DFT results

tetragonal calcium zirconium tin oxide (Ca2ZrSnO6) (P4/mmm), same cell size and shape as Pb2ZrSnO6 / PBEsol / computed band gap: 2.1 eV
baddeleyite (zirconium oxide) / PBE / computed band gap: 3.6 eV; vs measured: band gap = 5.5 eV